Within PBEsol, the NaHS (010) surface (#11) (9.0 Å thick) is found to have an ionization potential (IP) of 5.44 eV. alpha-Fe was studied in r²SCAN, where its elastic stiffness c44 equals 96.70 GPa, its largest on-site spin moment equals 2.704 μ_B, its VRH Poisson's ratio equals 0.340, its isotropic aggregate V_P equals 5.752 km/s, its transverse wave speed c_T in a polycrystalline solid equals 2.829 km/s and its Debye temperature Θ_D from the average sound velocity equals 416.3 K. As measured, Fe (Im-3m) has a C44 of 116 GPa (α (ferrite), single crystal), an ordered moment of 2.2 μB (bcc, for Fe, 0 K, neutron diffraction), a Poisson's ratio of 0.293 (293 K, soft), a longitudinal speed of sound of 5950 m/s (293 K), a transverse speed of sound of 3.23 km/s (293 K, isotropic solid) and a Debye temperature of 472 K (single crystal, from elastic constants, from low-temperature single-crystal elastic constants).